Relaxed structures from a DFT study of Co on Dy's site in Dy2O3 (Ia-3)

They can include metastable forms and reference structures, such as a clean host or a free molecule. Learned potentials proposed many of the starting structures, and made any amorphous part.

A periodic cell (CoDy31O48, charge -4, net moment 2 μB), relaxed in HSE06:
80
Lattice="0 0 -10.5989 0 10.5989 0 10.5989 0 0" pbc="T T T"
Dy 5.268 5.261 -10.586
Dy 7.939 7.592 -10.583
Dy 2.579 2.932 -10.499
Co 1.141 0.309 -10.232
O 3.972 1.422 -9.606
O 6.781 3.905 -9.567
O 1.498 6.684 -9.564
O 8.885 9.08 -9.356
O 1.011 3.919 -9.212
O 6.304 6.766 -9.229
O 4.265 9.123 -9.229
O 6.659 0.998 -9.105
O 9.35 1.655 -9.117
O 3.919 4.239 -9.054
O 9.224 6.282 -9.127
O 1.359 9.465 -9.013
Dy 5.344 2.639 -8.295
Dy 10.528 7.98 -8.305
Dy 8.306 0.006 -7.972
Dy 2.948 0.104 -8.049
Dy 2.309 5.326 -7.952
Dy 7.628 5.256 -7.973
Dy 0.081 2.545 -7.699
Dy 5.303 7.976 -7.626
O 9.257 4.22 -6.824
O 3.957 6.364 -6.785
O 6.656 9.563 -6.776
O 1.396 0.99 -6.682
O 4.236 1.539 -6.688
O 1.04 6.787 -6.69
O 6.378 3.812 -6.644
O 9.558 9.072 -6.603
O 1.55 3.918 -6.362
O 6.828 6.673 -6.443
O 3.774 9.24 -6.375
O 9.139 1.358 -6.29
Dy 5.261 0.008 -5.332
Dy 2.641 2.304 -5.278
Dy 7.985 2.968 -5.301
Dy 0.02 5.262 -5.339
Dy 2.634 7.617 -5.331
Dy 10.575 10.579 -5.27
Dy 5.395 5.383 -5.215
Dy 7.878 8.242 -5.231
O 6.767 1.369 -4.3
O 9.19 6.65 -4.344
O 1.488 9.216 -4.289
O 3.819 3.947 -4.237
O 6.258 9.182 -3.95
O 1.04 1.495 -3.911
O 9.567 3.82 -3.941
O 4.164 6.81 -3.926
O 3.903 1.035 -3.811
O 6.681 4.159 -3.778
O 1.373 6.301 -3.823
O 9.194 9.513 -3.776
Dy 5.272 2.624 -2.982
Dy 0.013 7.936 -3.005
Dy 7.594 0.014 -2.661
Dy 8.243 5.371 -2.726
Dy 2.977 5.289 -2.627
Dy 2.295 10.536 -2.611
Dy 5.378 7.865 -2.366
Dy 10.576 2.635 -2.301
O 9.081 1.237 -1.709
O 3.997 9.527 -1.551
O 1.376 4.262 -1.471
O 1.199 8.915 -1.488
O 6.283 1.461 -1.387
O 4.228 3.77 -1.355
O 6.655 6.249 -1.413
O 9.521 6.82 -1.408
O 1.547 1.4 -1.131
O 6.826 9.183 -1.086
O 9.081 3.991 -1.048
O 3.815 6.653 -1.04
Dy 7.992 2.283 -0.046
Dy 10.591 5.325 -0.037
Dy 2.636 8.305 -0.012
Dy 5.324 10.561 -0.025

A periodic cell (CoDy31O48, charge +4), relaxed in HSE06:
80
Lattice="0 0 -10.5989 0 10.5989 0 10.5989 0 0" pbc="T T T"
Dy 5.295 5.303 -10.588
Dy 8.009 2.239 -10.536
Dy 2.632 2.975 -10.543
O 9.306 9.361 -9.809
O 3.839 1.381 -9.573
O 6.835 3.892 -9.581
O 1.502 6.748 -9.576
O 1.174 9.884 -9.386
O 9.796 1.286 -9.35
O 4.121 9.114 -9.252
O 1.047 3.855 -9.213
O 6.373 6.811 -9.172
O 6.715 1.014 -9.09
O 3.924 4.24 -9.112
O 9.249 6.428 -9.115
Dy 0.029 7.976 -8.352
Dy 5.322 2.649 -8.29
Dy 2.961 0.08 -7.978
Dy 7.671 5.244 -8.026
Dy 2.327 5.338 -7.959
Dy 8.353 10.557 -8
Dy 5.195 8.024 -7.693
Dy 0.05 2.638 -7.645
O 1.358 1.028 -6.787
O 9.264 4.228 -6.833
O 3.991 6.368 -6.794
O 6.665 9.493 -6.831
O 4.229 1.489 -6.689
O 6.371 3.824 -6.685
O 1.066 6.835 -6.69
O 9.572 9.105 -6.728
O 9.097 1.353 -6.445
O 3.757 9.271 -6.366
O 1.531 3.93 -6.343
O 6.915 6.621 -6.296
Dy 5.302 0.015 -5.308
Dy 2.586 2.253 -5.327
Dy 7.969 2.957 -5.326
Dy 0.001 5.303 -5.307
Dy 5.298 5.265 -5.309
Dy 2.642 7.63 -5.271
Dy 7.981 8.38 -5.296
Dy 10.597 10.596 -5.308
O 3.711 3.912 -4.257
O 9.042 6.676 -4.291
O 6.838 1.336 -4.222
O 1.503 9.243 -4.164
O 1.015 1.491 -3.886
O 9.548 3.778 -3.915
O 4.233 6.717 -3.923
O 6.341 9.12 -3.915
O 3.921 1.18 -3.752
O 6.639 4.237 -3.816
O 1.333 6.365 -3.767
O 9.226 9.568 -3.829
Dy 10.544 7.965 -2.972
Dy 5.42 2.619 -2.888
Dy 2.232 0.047 -2.604
Dy 2.935 5.33 -2.568
Dy 8.272 5.265 -2.649
Dy 7.627 10.516 -2.625
Dy 10.565 2.624 -2.257
Dy 5.275 7.933 -2.319
O 1.351 4.161 -1.49
O 6.672 6.351 -1.472
O 3.88 9.582 -1.534
O 4.237 3.796 -1.383
O 9.547 6.755 -1.4
O 6.476 1.476 -1.349
O 0.801 9.312 -1.267
O 9.42 0.711 -1.225
O 9.095 3.854 -1.034
O 3.759 6.705 -1.023
O 6.748 9.204 -1.034
O 1.286 1.237 -0.799
Dy 7.965 7.62 -0.053
Dy 2.584 8.36 -0.076
Co 10.595 0 -0.005
Dy 0 5.301 -0.007
Dy 5.297 10.597 -0.006

A periodic cell (CoDy31O48), relaxed in HSE06:
80
Lattice="0 0 -10.5989 0 10.5989 0 10.5989 0 0" pbc="T T T"
Dy 8.024 2.221 -10.565
Dy 2.614 2.956 -10.568
O 9.26 9.327 -9.757
O 3.837 1.38 -9.56
O 6.829 3.914 -9.562
O 1.5 6.714 -9.576
O 9.757 1.335 -9.331
O 1.27 9.757 -9.265
O 1.041 3.838 -9.222
O 6.36 6.825 -9.248
O 4.192 9.107 -9.239
O 6.713 1.025 -9.101
O 3.925 4.25 -9.098
O 9.236 6.405 -9.11
Dy 0.034 8.025 -8.38
Dy 5.323 2.652 -8.296
Dy 2.956 0.034 -7.986
Dy 7.621 5.314 -7.963
Dy 8.375 10.566 -8.028
Dy 2.303 5.323 -7.948
Dy 0.032 2.616 -7.645
Dy 5.283 7.96 -7.625
O 1.379 1.042 -6.763
O 9.244 4.238 -6.827
O 3.923 6.356 -6.793
O 6.684 9.558 -6.834
O 4.249 1.504 -6.675
O 6.354 3.808 -6.678
O 1.039 6.831 -6.687
O 9.572 9.098 -6.718
O 9.107 1.361 -6.408
O 1.503 3.925 -6.351
O 6.789 6.674 -6.359
O 3.772 9.245 -6.363
Dy 5.299 0 -5.302
Dy 10.598 -0.001 -5.302
Dy 2.652 2.305 -5.277
Dy 7.958 2.976 -5.319
Dy 5.298 5.299 -5.302
Dy 10.598 5.299 -5.301
Dy 2.637 7.621 -5.286
Dy 7.944 8.294 -5.327
O 9.093 6.673 -4.253
O 6.826 1.353 -4.239
O 3.807 3.924 -4.245
O 1.49 9.237 -4.195
O 1.024 1.5 -3.887
O 9.557 3.766 -3.917
O 4.241 6.791 -3.926
O 6.347 9.094 -3.929
O 3.913 1.039 -3.77
O 6.674 4.242 -3.811
O 1.352 6.361 -3.775
O 9.217 9.557 -3.841
Dy 5.313 2.638 -2.98
Dy 10.562 7.983 -2.959
Dy 8.294 5.275 -2.656
Dy 2.22 0.035 -2.575
Dy 2.975 5.283 -2.642
Dy 7.642 10.562 -2.617
Dy 5.274 7.945 -2.306
Dy 10.565 2.574 -2.224
O 1.361 4.194 -1.493
O 6.672 6.348 -1.507
O 3.883 9.573 -1.504
O 6.405 1.491 -1.364
O 4.237 3.773 -1.356
O 9.556 6.76 -1.382
O 9.325 0.844 -1.339
O 0.843 9.261 -1.275
O 9.096 3.883 -1.028
O 3.765 6.685 -1.043
O 6.759 9.219 -1.043
O 1.334 1.271 -0.844
Dy 5.297 0 -0.002
Co 10.597 0.001 -0.003
Dy 5.298 5.3 -0.003
Dy 10.597 5.299 -0.002
Dy 7.983 7.642 -0.038
Dy 2.572 8.378 -0.036

A periodic cell (CoDy31O48, net moment 4 μB), relaxed in HSE06:
80
Lattice="0 0 -10.5989 0 10.5989 0 10.5989 0 0" pbc="T T T"
Dy 8.004 2.243 -10.576
Dy 2.624 2.965 -10.577
O 9.216 9.298 -9.7
O 3.827 1.377 -9.558
O 6.822 3.917 -9.561
O 1.498 6.703 -9.571
O 9.697 1.38 -9.302
O 1.042 3.827 -9.224
O 6.353 6.818 -9.244
O 4.208 9.105 -9.237
O 1.299 9.698 -9.22
O 6.703 1.03 -9.102
O 3.926 4.251 -9.097
O 9.234 6.389 -9.109
Dy 0.024 8.005 -8.358
Dy 5.317 2.651 -8.297
Dy 2.964 0.024 -7.976
Dy 2.303 5.318 -7.95
Dy 7.617 5.311 -7.961
Dy 8.354 10.572 -8.008
Dy 0.023 2.625 -7.635
Dy 5.287 7.958 -7.621
O 1.376 1.043 -6.773
O 9.239 4.243 -6.822
O 3.923 6.353 -6.795
O 6.68 9.559 -6.825
O 4.251 1.504 -6.674
O 6.352 3.806 -6.677
O 1.039 6.822 -6.684
O 9.568 9.1 -6.706
O 9.104 1.364 -6.393
O 6.791 6.673 -6.355
O 3.779 9.24 -6.358
O 1.503 3.927 -6.35
Dy 5.298 -0.001 -5.301
Dy 10.597 0 -5.302
Dy 2.65 2.304 -5.283
Dy 7.958 2.98 -5.313
Dy 5.298 5.299 -5.302
Dy 10.597 5.299 -5.302
Dy 2.639 7.618 -5.29
Dy 7.947 8.294 -5.322
O 9.093 6.671 -4.253
O 6.817 1.357 -4.247
O 3.805 3.925 -4.248
O 1.491 9.235 -4.212
O 1.029 1.499 -3.898
O 9.558 3.776 -3.92
O 4.245 6.792 -3.928
O 6.347 9.094 -3.929
O 3.916 1.04 -3.778
O 6.672 4.246 -3.809
O 1.357 6.354 -3.783
O 9.22 9.555 -3.83
Dy 5.31 2.64 -2.983
Dy 10.574 7.973 -2.968
Dy 8.293 5.278 -2.654
Dy 2.242 0.025 -2.596
Dy 2.979 5.288 -2.642
Dy 7.632 10.575 -2.628
Dy 5.277 7.947 -2.307
Dy 10.571 2.593 -2.246
O 1.363 4.208 -1.496
O 6.671 6.348 -1.508
O 3.894 9.569 -1.501
O 9.297 0.901 -1.384
O 6.388 1.492 -1.366
O 4.242 3.779 -1.361
O 9.554 6.771 -1.38
O 0.9 9.217 -1.303
O 9.099 3.895 -1.032
O 3.775 6.681 -1.042
O 6.77 9.221 -1.046
O 1.38 1.3 -0.903
Dy 5.298 -0.001 -0.002
Co 10.598 0.001 -0.002
Dy -0.001 5.299 -0.003
Dy 5.299 5.299 -0.003
Dy 7.973 7.633 -0.026
Dy 2.592 8.355 -0.029

A periodic cell (CoDy31O48, net moment 2 μB), relaxed in HSE06 with forces of up to 0.12 eV/Å left:
80
Lattice="0 0 -10.5989 0 10.5989 0 10.5989 0 0" pbc="T T T"
Dy 8.014 2.229 -10.598
Dy 2.625 2.968 -10.582
O 9.201 9.271 -9.682
O 3.833 1.377 -9.556
O 6.829 3.91 -9.57
O 1.502 6.697 -9.573
O 9.782 1.296 -9.371
O 1.04 3.825 -9.225
O 6.354 6.815 -9.24
O 4.218 9.101 -9.238
O 1.318 9.669 -9.18
O 6.724 1.029 -9.111
O 3.932 4.251 -9.092
O 9.233 6.377 -9.108
Dy 0.027 7.997 -8.352
Dy 5.328 2.649 -8.3
Dy 2.969 0.019 -7.972
Dy 2.307 5.318 -7.95
Dy 7.619 5.303 -7.966
Dy 8.357 10.547 -8.017
Dy 0.039 2.616 -7.644
Dy 5.285 7.952 -7.618
O 1.382 1.043 -6.769
O 9.247 4.234 -6.829
O 3.921 6.352 -6.789
O 6.682 9.555 -6.831
O 4.258 1.508 -6.672
O 6.353 3.806 -6.678
O 1.043 6.816 -6.677
O 9.568 9.09 -6.696
O 9.111 1.363 -6.42
O 1.494 3.916 -6.359
O 6.795 6.67 -6.356
O 3.779 9.239 -6.352
Dy 5.299 0.001 -5.303
Dy 2.655 2.306 -5.284
Dy 7.958 2.976 -5.324
Dy 0 5.299 -5.301
Dy 5.299 5.3 -5.301
Dy 2.637 7.621 -5.283
Dy 7.941 8.293 -5.318
Dy -0.001 10.597 -5.302
O 6.818 1.359 -4.25
O 3.802 3.929 -4.249
O 9.103 6.682 -4.246
O 1.487 9.235 -4.182
O 1.027 1.507 -3.909
O 9.552 3.781 -3.927
O 4.242 6.794 -3.925
O 6.337 9.091 -3.932
O 3.914 1.042 -3.774
O 6.676 4.245 -3.813
O 1.35 6.366 -3.773
O 9.215 9.556 -3.835
Dy 5.309 2.646 -2.986
Dy 10.556 7.982 -2.96
Dy 8.29 5.283 -2.654
Dy 2.238 0.053 -2.587
Dy 2.977 5.293 -2.639
Dy 7.627 10.577 -2.631
Dy 10.572 2.602 -2.252
Dy 5.271 7.949 -2.302
O 1.363 4.222 -1.495
O 6.664 6.346 -1.511
O 3.871 9.568 -1.495
O 9.278 0.93 -1.425
O 6.38 1.498 -1.366
O 4.244 3.785 -1.363
O 9.557 6.773 -1.378
O 0.816 9.302 -1.233
O 9.094 3.9 -1.033
O 3.766 6.688 -1.036
O 6.763 9.221 -1.047
O 1.395 1.326 -0.92
Dy 5.298 0 -0.003
Co 10.598 0 -0.003
Dy 5.298 5.3 -0.001
Dy 10.597 5.298 -0.002
Dy 7.971 7.631 -0.024
Dy 2.583 8.369 -0.004

A periodic cell (CoDy31O48, charge +2, net moment 4 μB), relaxed in HSE06 with forces of up to 0.13 eV/Å left:
80
Lattice="0 0 -10.5989 0 10.5989 0 10.5989 0 0" pbc="T T T"
Co 10.594 0.011 -10.589
Dy 7.956 2.291 -10.53
Dy 2.646 2.986 -10.53
O 9.368 9.453 -9.881
O 3.822 1.382 -9.571
O 6.815 3.929 -9.551
O 1.498 6.731 -9.564
O 1.178 9.877 -9.382
O 9.633 1.458 -9.254
O 6.359 6.834 -9.257
O 1.04 3.846 -9.217
O 4.145 9.119 -9.236
O 6.68 1.036 -9.088
O 3.909 4.245 -9.113
O 9.238 6.463 -9.106
Dy 5.314 2.663 -8.277
Dy 0.038 7.982 -8.349
Dy 8.336 0.029 -7.966
Dy 2.982 0.068 -7.954
Dy 2.309 5.325 -7.937
Dy 7.619 5.329 -7.947
Dy 0.028 2.661 -7.61
Dy 5.277 7.966 -7.628
O 1.367 1.037 -6.774
O 9.237 4.258 -6.813
O 3.923 6.357 -6.798
O 9.56 9.117 -6.758
O 6.681 9.57 -6.831
O 4.232 1.495 -6.683
O 6.352 3.816 -6.68
O 1.028 6.843 -6.698
O 9.097 1.366 -6.382
O 6.781 6.686 -6.364
O 3.774 9.251 -6.366
O 1.511 3.933 -6.338
Dy 5.299 -0.001 -5.301
Dy 10.597 -0.001 -5.302
Dy 2.653 2.307 -5.264
Dy 7.942 2.983 -5.313
Dy 5.299 5.299 -5.302
Dy 10.597 5.298 -5.302
Dy 2.655 7.616 -5.291
Dy 7.944 8.289 -5.34
O 9.085 6.663 -4.267
O 6.824 1.347 -4.237
O 3.815 3.912 -4.24
O 1.5 9.233 -4.223
O 9.568 3.755 -3.905
O 4.244 6.781 -3.925
O 6.367 9.102 -3.921
O 3.915 1.028 -3.772
O 1.036 1.481 -3.846
O 6.672 4.24 -3.805
O 1.359 6.339 -3.792
O 9.23 9.559 -3.832
Dy 5.32 2.631 -2.976
Dy 10.568 7.937 -2.994
Dy 2.977 5.269 -2.657
Dy 8.287 5.273 -2.667
Dy 7.619 10.531 -2.647
Dy 2.26 10.568 -2.638
Dy 10.554 2.615 -2.255
Dy 5.284 7.936 -2.328
O 1.359 4.133 -1.498
O 6.688 6.355 -1.492
O 3.917 9.563 -1.516
O 6.45 1.48 -1.368
O 9.556 6.752 -1.387
O 0.968 9.135 -1.353
O 4.238 3.765 -1.347
O 9.413 0.729 -1.226
O 3.783 6.669 -1.053
O 9.097 3.869 -1.039
O 6.775 9.216 -1.033
O 1.223 1.145 -0.715
Dy 7.952 7.614 -0.074
Dy 2.643 8.304 -0.077
Dy 5.299 0 -0.003
Dy 5.3 5.298 -0.003
Dy 10.598 5.299 -0.003

A periodic cell (CoDy31O48, charge +2, net moment 2 μB), relaxed in HSE06 with forces of up to 0.15 eV/Å left:
80
Lattice="0 0 -10.5989 0 10.5989 0 10.5989 0 0" pbc="T T T"
Dy 7.972 2.26 -10.571
Dy 2.644 2.984 -10.531
O 9.38 9.432 -9.9
O 3.831 1.379 -9.57
O 6.826 3.921 -9.557
O 1.505 6.715 -9.569
O 9.79 1.31 -9.367
O 6.357 6.83 -9.255
O 1.253 9.777 -9.296
O 1.036 3.84 -9.216
O 4.172 9.109 -9.237
O 6.726 1.033 -9.103
O 3.912 4.24 -9.107
O 9.235 6.463 -9.112
Dy 5.328 2.659 -8.288
Dy 0.056 7.979 -8.343
Dy 2.976 0.052 -7.956
Dy 7.622 5.328 -7.956
Dy 8.351 10.581 -7.984
Dy 2.314 5.326 -7.937
Dy 0.057 2.646 -7.62
Dy 5.277 7.957 -7.624
O 1.377 1.042 -6.755
O 9.247 4.244 -6.831
O 3.919 6.359 -6.789
O 6.688 9.568 -6.841
O 4.241 1.501 -6.682
O 6.356 3.815 -6.683
O 1.037 6.835 -6.688
O 9.566 9.106 -6.747
O 9.102 1.36 -6.438
O 1.499 3.919 -6.351
O 6.784 6.68 -6.361
O 3.773 9.247 -6.354
Dy 5.299 0.001 -5.303
Dy 2.658 2.31 -5.268
Dy 7.946 2.979 -5.326
Dy 0 5.296 -5.302
Dy 5.298 5.3 -5.302
Dy 2.65 7.619 -5.277
Dy 7.937 8.288 -5.339
Dy 0 10.597 -5.299
O 9.096 6.676 -4.256
O 6.825 1.351 -4.246
O 3.811 3.917 -4.242
O 1.497 9.235 -4.159
O 1.034 1.492 -3.854
O 9.558 3.762 -3.915
O 4.239 6.782 -3.919
O 6.351 9.096 -3.926
O 3.91 1.034 -3.765
O 6.675 4.241 -3.817
O 1.348 6.353 -3.773
O 9.219 9.555 -3.845
Dy 5.319 2.644 -2.98
Dy 10.537 7.948 -2.986
Dy 8.282 5.272 -2.668
Dy 2.251 0.022 -2.619
Dy 2.974 5.27 -2.647
Dy 7.618 10.542 -2.647
Dy 10.543 2.618 -2.259
Dy 5.267 7.939 -2.316
O 1.359 4.139 -1.49
O 6.684 6.357 -1.496
O 3.873 9.566 -1.502
O 6.427 1.491 -1.366
O 9.559 6.759 -1.387
O 9.341 0.82 -1.313
O 4.239 3.767 -1.347
O 0.814 9.287 -1.24
O 9.092 3.883 -1.036
O 3.769 6.676 -1.044
O 6.766 9.22 -1.034
O 1.219 1.169 -0.714
Dy 7.949 7.612 -0.073
Dy 5.298 0.001 -0.003
Co 10.594 0.006 0
Dy 5.298 5.298 -0.002
Dy 10.597 5.299 -0.003
Dy 2.626 8.339 -0.03

A periodic cell (CoDy31O48, charge +1, net moment 3 μB), relaxed in HSE06 with forces of up to 0.17 eV/Å left:
80
Lattice="0 0 -10.5989 0 10.5989 0 10.5989 0 0" pbc="T T T"
Dy 2.615 8.347 -10.59
Dy 2.631 2.969 -10.538
O 9.379 9.422 -9.876
O 3.827 1.37 -9.562
O 6.823 3.921 -9.564
O 1.516 6.676 -9.57
O 9.779 1.312 -9.38
O 6.365 6.826 -9.253
O 1.034 3.826 -9.218
O 4.232 9.101 -9.237
O 6.733 1.033 -9.111
O 3.916 4.231 -9.108
O 9.235 6.449 -9.123
O 1.367 9.623 -9.135
Dy 5.331 2.648 -8.294
Dy 0.081 7.982 -8.328
Dy 2.982 0.018 -7.955
Dy 7.629 5.323 -7.971
Dy 8.366 10.579 -8.006
Dy 2.316 5.309 -7.941
Dy 0.049 2.632 -7.629
Dy 5.295 7.955 -7.62
O 1.38 1.044 -6.756
O 9.249 4.24 -6.834
O 3.924 6.353 -6.792
O 6.695 9.571 -6.845
O 4.261 1.516 -6.661
O 6.358 3.817 -6.687
O 1.051 6.819 -6.675
O 9.567 9.106 -6.738
O 9.099 1.36 -6.433
O 6.795 6.672 -6.36
O 1.493 3.914 -6.35
O 3.788 9.234 -6.346
Dy 10.597 0.001 -5.301
Dy 2.657 2.302 -5.272
Dy 7.944 2.981 -5.326
Dy 5.297 5.298 -5.303
Dy 10.597 5.3 -5.303
Dy 2.654 7.617 -5.275
Dy 7.94 8.295 -5.334
Dy 5.297 10.597 -5.301
O 6.807 1.363 -4.26
O 9.102 6.685 -4.253
O 3.8 3.925 -4.242
O 1.497 9.238 -4.172
O 1.032 1.493 -3.865
O 9.547 3.781 -3.929
O 4.239 6.779 -3.917
O 6.336 9.08 -3.942
O 3.901 1.029 -3.758
O 6.671 4.246 -3.813
O 1.347 6.356 -3.771
O 9.216 9.552 -3.847
Dy 5.304 2.644 -2.983
Dy 10.55 7.966 -2.975
Dy 8.28 5.287 -2.662
Dy 7.614 10.583 -2.651
Dy 2.231 0.017 -2.598
Dy 2.968 5.278 -2.632
Dy 10.513 2.616 -2.276
Dy 5.262 7.95 -2.311
O 9.229 0.975 -1.469
O 1.362 4.148 -1.482
O 6.681 6.369 -1.497
O 3.864 9.567 -1.492
O 6.362 1.495 -1.366
O 4.229 3.771 -1.351
O 9.561 6.773 -1.387
O 0.816 9.287 -1.223
O 9.082 3.924 -1.031
O 3.775 6.677 -1.038
O 6.771 9.228 -1.043
O 1.218 1.177 -0.729
Dy 7.965 7.629 -0.063
Co -0.001 0 -0.002
Dy 7.981 2.252 -0.017
Dy 0 5.3 -0.003
Dy 5.299 5.298 -0.004
Dy 5.299 10.597 -0.001

A periodic cell (CoDy31O48, charge +1, net moment 5 μB), relaxed in HSE06:
80
Lattice="0 0 -10.5989 0 10.5989 0 10.5989 0 0" pbc="T T T"
Dy 7.993 2.245 -10.569
Dy 2.636 2.978 -10.559
O 9.26 9.337 -9.771
O 3.832 1.38 -9.561
O 6.829 3.914 -9.565
O 1.497 6.72 -9.571
O 9.757 1.346 -9.331
O 1.26 9.77 -9.266
O 1.04 3.834 -9.221
O 6.354 6.823 -9.247
O 4.183 9.105 -9.239
O 6.716 1.03 -9.102
O 3.922 4.25 -9.098
O 9.235 6.415 -9.107
Dy 0.029 7.994 -8.357
Dy 5.324 2.656 -8.294
Dy 2.978 0.042 -7.964
Dy 7.617 5.316 -7.958
Dy 8.353 10.572 -7.997
Dy 2.306 5.326 -7.945
Dy 0.038 2.638 -7.623
Dy 5.279 7.955 -7.622
O 1.379 1.04 -6.768
O 9.243 4.245 -6.823
O 3.921 6.355 -6.791
O 6.684 9.561 -6.834
O 4.248 1.503 -6.677
O 6.354 3.81 -6.679
O 1.034 6.832 -6.688
O 9.566 9.1 -6.723
O 9.104 1.362 -6.414
O 1.503 3.924 -6.351
O 6.788 6.677 -6.359
O 3.776 9.244 -6.357
Dy -0.001 -0.001 -5.302
Dy 5.299 0 -5.302
Dy 2.655 2.307 -5.275
Dy 7.954 2.98 -5.32
Dy -0.001 5.298 -5.301
Dy 5.299 5.3 -5.301
Dy 2.642 7.618 -5.286
Dy 7.941 8.291 -5.327
O 9.094 6.673 -4.254
O 6.821 1.354 -4.246
O 3.809 3.921 -4.246
O 1.493 9.236 -4.189
O 1.029 1.498 -3.881
O 9.561 3.766 -3.916
O 4.241 6.789 -3.924
O 6.347 9.095 -3.927
O 3.913 1.036 -3.77
O 6.676 4.242 -3.812
O 1.354 6.354 -3.779
O 9.218 9.558 -3.837
Dy 5.315 2.642 -2.982
Dy 10.556 7.961 -2.981
Dy 8.29 5.274 -2.659
Dy 2.243 0.028 -2.607
Dy 2.979 5.28 -2.646
Dy 7.62 10.555 -2.638
Dy 5.274 7.942 -2.311
Dy 10.568 2.603 -2.247
O 1.361 4.184 -1.496
O 6.673 6.348 -1.505
O 3.88 9.567 -1.503
O 6.413 1.493 -1.365
O 4.243 3.776 -1.356
O 9.557 6.763 -1.383
O 9.334 0.831 -1.34
O 0.841 9.251 -1.273
O 9.098 3.879 -1.034
O 3.766 6.685 -1.04
O 6.763 9.218 -1.042
O 1.336 1.261 -0.831
Co 0.001 0 0
Dy 5.298 0 -0.003
Dy 5.298 5.3 -0.002
Dy 10.597 5.298 -0.002
Dy 7.961 7.621 -0.046
Dy 2.604 8.352 -0.034

A periodic cell (CoDy31O48, charge +1, net moment 1 μB), relaxed in HSE06:
80
Lattice="0 0 -10.5989 0 10.5989 0 10.5989 0 0" pbc="T T T"
Dy 8.005 2.231 -10.567
Dy 2.627 2.968 -10.551
O 9.302 9.359 -9.799
O 3.838 1.379 -9.563
O 6.834 3.913 -9.562
O 1.5 6.723 -9.572
O 9.792 1.298 -9.36
O 6.356 6.827 -9.25
O 1.239 9.796 -9.305
O 1.037 3.839 -9.222
O 4.169 9.106 -9.24
O 6.722 1.029 -9.1
O 3.919 4.248 -9.102
O 9.236 6.426 -9.11
Dy 0.033 8.006 -8.37
Dy 5.324 2.657 -8.294
Dy 2.967 0.05 -7.973
Dy 7.62 5.321 -7.959
Dy 8.366 10.561 -8.01
Dy 2.306 5.326 -7.944
Dy 0.048 2.628 -7.633
Dy 5.279 7.957 -7.624
O 1.378 1.038 -6.762
O 9.246 4.239 -6.832
O 3.92 6.357 -6.791
O 6.683 9.561 -6.836
O 4.246 1.499 -6.681
O 6.356 3.81 -6.68
O 1.038 6.835 -6.688
O 9.57 9.099 -6.725
O 9.105 1.362 -6.431
O 1.499 3.921 -6.353
O 6.786 6.677 -6.358
O 3.768 9.247 -6.362
Dy 10.596 0.001 -5.301
Dy 2.656 2.307 -5.275
Dy 7.956 2.977 -5.32
Dy 5.297 5.298 -5.303
Dy 10.596 5.3 -5.303
Dy 2.641 7.621 -5.28
Dy 7.941 8.291 -5.332
Dy 5.297 10.597 -5.301
O 6.826 1.351 -4.244
O 3.809 3.921 -4.244
O 9.096 6.678 -4.248
O 1.49 9.237 -4.175
O 1.028 1.501 -3.878
O 9.56 3.764 -3.917
O 4.242 6.787 -3.924
O 6.352 9.097 -3.922
O 3.912 1.039 -3.766
O 6.676 4.243 -3.814
O 1.35 6.357 -3.774
O 9.217 9.559 -3.84
Dy 5.32 2.642 -2.98
Dy 10.551 7.969 -2.971
Dy 8.29 5.269 -2.66
Dy 2.23 0.033 -2.595
Dy 2.977 5.28 -2.644
Dy 7.629 10.552 -2.632
Dy 5.269 7.941 -2.31
Dy 10.56 2.591 -2.234
O 1.361 4.17 -1.495
O 6.678 6.353 -1.504
O 3.876 9.571 -1.503
O 6.425 1.491 -1.363
O 4.238 3.769 -1.354
O 9.557 6.761 -1.383
O 9.357 0.802 -1.298
O 0.803 9.301 -1.244
O 9.098 3.876 -1.03
O 3.764 6.684 -1.04
O 6.76 9.218 -1.042
O 1.295 1.24 -0.806
Co 0 0.001 -0.001
Dy 0 5.3 -0.004
Dy 5.299 5.298 -0.004
Dy 7.968 7.63 -0.049
Dy 2.59 8.367 -0.041
Dy 5.299 10.597 -0.002
